Crystal, Space group, System, Method, Remark, Result, lab value
HfPd5, P-62m, -, r2SCAN, -, V/N 16 Å^3/atom, -
BaTeO₃ (barium tellurite), No. 160, -, optB86b-vdW, -, calculated density 6.11 g/cm3; formation energy ΔEcp relative to the most competing phases 75 meV/atom, -
Ge₃InSr₄, No. 44, -, r2SCAN, -, electrical resistivity of a square nanowire 8 nm wide at room temperature (r2SCAN) 32.1 uOhm cm, -
Ca₂SnO₄ (calcium orthostannate), No. 55, -, r2SCAN, -, static εr 12, -
AgGaGeSe4, I-4, -, r2SCAN, -, V/N 26 Å^3/atom, -
CsF₃HfO, No. 189, -, r²SCAN+rVV10, -, net spin moment 0.0 μB per atom, -
Li₂O₂ (lithium peroxide), No. 59, -, r2SCAN, -, electronic contribution to the dielectric constant 2.74; wavenumber of the softest optical phonon 113 cm-1; max. Gamma-point phonon frequency (incl. LO/TO splitting) 867 cm-1; 1/ε∞ − 1/ε_0 0.250, -
Al₅LuRh, No. 123, -, PBEsol, -, electron-phonon resistivity at room temperature along the direction of highest conductivity 9.45 uOhm cm; ρ_max/ρ_min over crystal directions 1.83; ρph(77 K) from Ziman's resistivity formula 1.39 uOhm cm; temperature coefficient of resistivity (TCR) due to electron-phonon scattering at room temperature 0.38 % per K; τ_Drude(300 K) 16.6 fs; plasma frequency (PBEsol) 5.15 eV, -
Li₃AlF₆ (lithium hexafluoroaluminate), No. 148, -, PBEsol, -, "theoretical smallest direct band-gap energy Eg,dir 8.37 eV", -
HRbTe, No. 186, -, r2SCAN, -, ΔEf -0.6 eV/atom, -
KBiF₆ (potassium hexafluorobismuthate), No. 225, -, r2SCAN, -, calculated density 3.03 g/cm3; formation energy ΔEcp relative to the most competing phases 22 meV/atom; E_coh per atom 3.42 eV/atom, -
LaAg2Si2, I4/mmm, -, "phonons alone in PBEsol, at 300 K", -, electron mean free path λ (300 K) 16.2 nm, -
Ag₂BaTe₂, No. 12, -, r2SCAN, -, V/N 31 Å^3/atom, -
Al₂As₂Cs₂O₇, No. 44, -, r2SCAN, -, ΔEf -2.3 eV/atom, -
GaPdSc, No. 62, -, r2SCAN, -, "flat-surface solar absorptance 42 %; quasi-static Q_LSPR (−ε1/ε2) at 633 nm 0.22; R at 633 nm 52 %; luminous transmittance in daylight (10 nm film) 34 %; absolute reflectance anisotropy between polarizations at 633 nm 12 points; plasma frequency anisotropy ωp,mid/ωp,max along the principal axes 0.79", -
B₄MoU, No. 191, -, PBE, -, calculated density 10.58 g/cm3; E_coh per atom 6.81 eV/atom; density of states at the Fermi level 0.79 per eV per atom, -
Ga₈N₉Zr₂, No. 156, -, r2SCAN, -, V/N 12 Å^3/atom, -
L21 AlPd₂Ti, -, -, "r²SCAN, for the best-conducting or the mean polarisation", above a zero of ε1 at 1.81 eV that is too damped to count, lowest plasmon excitation energy (polarization-averaged or polarized along the best-conducting direction) 13.04 eV, -
Ba₂Cl₆Sr, No. 139, -, "r²SCAN, of the electrons alone", -, Δn 0.004; refractive index (RI) 1.675, -
Sr(ClO₂)₂ (strontium chlorite), No. 12, -, r²SCAN+rVV10, -, V/N 15 Å^3/atom, "Sr(ClO2)2 (Ccce): volume = 16.28 Å³/atom (293 K, diffraction)"
Ag₉Cu₈Ga₂₁O₃₆, No. 164, "wavelength: 950, thickness: 10", "PBEsol, from the optical spectrum", -, conduction-electron plasma energy 2.63 eV, -
chalcopyrite MgSiAs2, I-42d, -, HSE06, -, ΔEf -0.4 eV/atom, -
Li8Ca3MgF16, P4/nmm, compare: mixture, LDA against the same mixture, -, LDA decomposition energy (compound minus competing-phase mixture) 32 meV/atom, -
ThGeWO7, R3m, -, "r²SCAN, of the electrons alone, at long wavelengths", -, refractive index (RI) 1.589; Δn 0.022, -